| compound | symmetry | system | theory | volume per atom [A^3/atom] | experimental value |
|---|---|---|---|---|---|
| tetragonal HgAl2Te4 | P-42m, #111 | - | DFT-r2SCAN | 33 | - |
| monoclinic Pb2Sn2Se3Te | Cm, #8 | - | MACE-MPA-0 (machine-learned potential) | 30 | - |
| monoclinic PtS2Cl2 | C2/m, #12 | uniaxial [010] strain of +1.6% | rVV10 | 21 | - |
| SbAsO4 | I41/a | - | SevenNet-l3i5 (machine-learned potential) | 13 | SbAsO4 (P21/m): volume = 14.65 Å³/atom (diffraction) |
| monoclinic Cd2Hg3STe4 | Cm, #8 | - | DFT-PBEsol | 32 | - |
| TiSiC2 | P-4m2 | at 1.5 GPa | DFT (LDA) | 11 | - |
| tetragonal KAgC2 | P4/mmm, #123 | - | DFT-HSE06 | 25 | - |
| Al3BNP3 | Cm | at 4 GPa | DFT-HSE06 | 15 | - |